First-principles data

When tetragonal LaTa$_2$Ge$_2$ [I4/mmm] is calculated with a learned potential, on slabs that it relaxed and DFT didn't, the ⟨γ⟩_Wulff (MLIP-relaxed slabs, not DFT-relaxed) is 2.02 J m⁻², the fractional contribution of the dominant facet family to the Wulff surface area, using MLFF-relaxed rather than DFT-relaxed slabs is 32.2 %, the Wulff shape flatness (MLIP-relaxed slabs, no DFT relaxation) is 1.19, the elongation of the Wulff construction from slabs optimized with a machine learning interatomic potential but not with DFT is 1 and the sphericity Ψ of the Wulff construction from slabs optimized with a machine-learned interatomic potential and not with DFT is 0.96.

When monoclinic FeCoB$_2$ [P2$_1$/m] is calculated with r2SCAN, the volume per atom is 7.8 A^3/atom.

We ran HSE06 on trigonal SrAs$_2$O$_6$ [P$\bar{3}$1m] and found that its computed band gap is 5.55 eV.

When orthorhombic Zn$_2$TaN$_3$ [Cmc2$_1$] is calculated with an optimally tuned hybrid with spin-orbit coupling, the computed band gap is 3.71 eV. Experiment gives Zn2TaN3 (alloy, P63mc) a band gap of 2.4 eV (film, UV-Vis absorption).

When monoclinic Ho$_6$P$_5$ [C2/m] is calculated with r²SCAN+rVV10, the shear modulus μ is 59 GPa and the Young's modulus E is 143 GPa.

We ran r²SCAN+rVV10 on tetragonal RbDySe$_4$ [P4/nbm] (remark: 4f moments left out) and found that its magnetization M is 0.00 μB per atom.

We ran r2SCAN on rhombohedral Ti$_{15}$MoS$_{32}$ [R$\bar{3}$m] and found that its K$_0$ is 52 GPa.

We ran r2SCAN on rhombohedral HfTi$_3$C$_4$ [R$\bar{3}$m] and found that its shear modulus μ is 189 GPa and its Young's modulus E is 455 GPa.

We ran r²SCAN, from the Fermi surface on orthorhombic Mn$_3$Al$_2$Ge [Cmmm] and found that its mean intraband plasma frequency is 3.70 eV.

When Bi2InO4F [I-4m2] is calculated with HSE06, the computed E$_g$ (direct) is 3.18 eV.

When the monoclinic In$_4$Se$_3$S$_2$(20$\bar{3}$) surface [C2/m] is calculated with r²SCAN+rVV10, the vacuum work function is 4.77 eV.

When monoclinic La$_2$ZrO$_5$ [C2/c] (no spin) is calculated with r2SCAN, the mass density is 6.08 g/cm³ and the cohesive energy of the solid is 7.18 eV/atom.

We ran r²SCAN+rVV10 on the triclinic LiGeTe$_2$(100) surface [P$\bar{1}$] and found that its surface energy is 0.25 J m⁻².

When rhombohedral InSiSe$_3$ [R$\bar{3}$] is calculated with r2SCAN, the K$_0$ is 24 GPa.

When GeAsTe3 [P21/m] is calculated with HSE06, the computed band gap is 0.00 eV.

When triclinic CrVMoO$_7$ [P$\bar{1}$] is calculated with r²SCAN+U (on a learned potential's structures, which DFT didn't relax again where its forces were small, with any size correction from that potential's own relaxations), the lowest energy barrier for long-range migration of interstitial Cu is 1.358 eV.